NaYSi2O4(OH)4 [P21] by r²SCAN+rVV10 -> computed VBM–CBM gap 6.05 eV
LuSbO4 [P2/c] by r²SCANh -> computed VBM–CBM gap 4.26 eV
Ag2HgO2 [I41/a] by hybrid DFT (HSE06) -> computed VBM–CBM gap 1.49 eV
alpha-BeCl2 [Ibam] by r²SCAN+rVV10 -> computed VBM–CBM gap 6.96 eV
PbCdF4 [P4/mmm] by DFT (r2SCAN) -> computed VBM–CBM gap 3.60 eV
Tl2TeI6 [P4/mnc] by r²SCAN+rVV10 -> computed VBM–CBM gap 1.66 eV [measured: Tl2TeI6 (P21/c): optical gap 1.47 eV (optical)]
YZrF7 [P21/m] by DFT-PBE -> computed VBM–CBM gap 6.08 eV
ordered Mg0.75Cd0.25S [P-43m] by HSEsol -> computed VBM–CBM gap 3.72 eV
CsPF6 [P63/mmc] by r²SCAN0 -> computed VBM–CBM gap 11.35 eV
CsScCl3 [P63/mmc] by HSEsol -> computed VBM–CBM gap 1.05 eV
CdTe2 [P-421m] by hybrid DFT (HSE06) -> computed VBM–CBM gap 1.47 eV [measured: CdTe2 (Pa-3): band gap 1.08 eV (film, indirect gap)]
BaZrN2 [P4/nmm] by hybrid DFT (HSE06) -> computed VBM–CBM gap 2.04 eV [measured: band gap 1.97 eV (polycrystal, optical absorption edge)]